DFT results

When hexagonal Ga2S3 (P61) is calculated with HSE06, the calculated band gap is 2.9 eV. In the lab, Ga2S3 (Cc) shows a band gap of 3.2 eV.

When Cs<sub>2</sub>NiTe<sub>3</sub> (Cmcm) is calculated with HSE06, the calculated band gap is 1.2 eV.

When CuAl3TeS4 (C2) is calculated with r2SCAN, the calculated band gap is 1.6 eV.

We ran HSE06 on Y2HfO5 (Cmcm) and found that its calculated band gap is 5.8 eV.

We ran r2SCAN+rVV10 on Ca<sub>2</sub>BeAs<sub>2</sub> (Ibam) and found that its calculated band gap is 1.0 eV.

We ran HSE06 on Bi<sub>12</sub>Ta<sub>3</sub>ReO<sub>28</sub> (P1) and found that its calculated band gap is 1.8 eV.

When Zn<sub>2</sub>P<sub>2</sub>S<sub>6</sub> (R-3) is calculated with HSE06, the calculated band gap is 3.2 eV. In experiments on Zn2P2S6 (C2/m), the band gap is 3.5 eV.

When NaLaCuH<sub>5</sub> (Ama2) is calculated with HSE06, the calculated band gap is 1.5 eV.

When NaAg<sub>3</sub>Bi<sub>3</sub>AuCr<sub>16</sub>O<sub>56</sub> (I4) is calculated with HSE06, the calculated band gap is 2.4 eV.

We ran HSE06 on Ag3Mg2TaO6 (P63/mcm) and found that its calculated band gap is 2.9 eV.

We ran HSE06 on Lu<sub>2</sub>Mo<sub>3</sub>O<sub>12</sub> (C2/c) and found that its calculated band gap is 4.5 eV.

When Na<sub>20</sub>Ag<sub>3</sub>BiGe<sub>8</sub>Se<sub>28</sub> (P2) is calculated with HSEsol, the calculated band gap is 1.0 eV.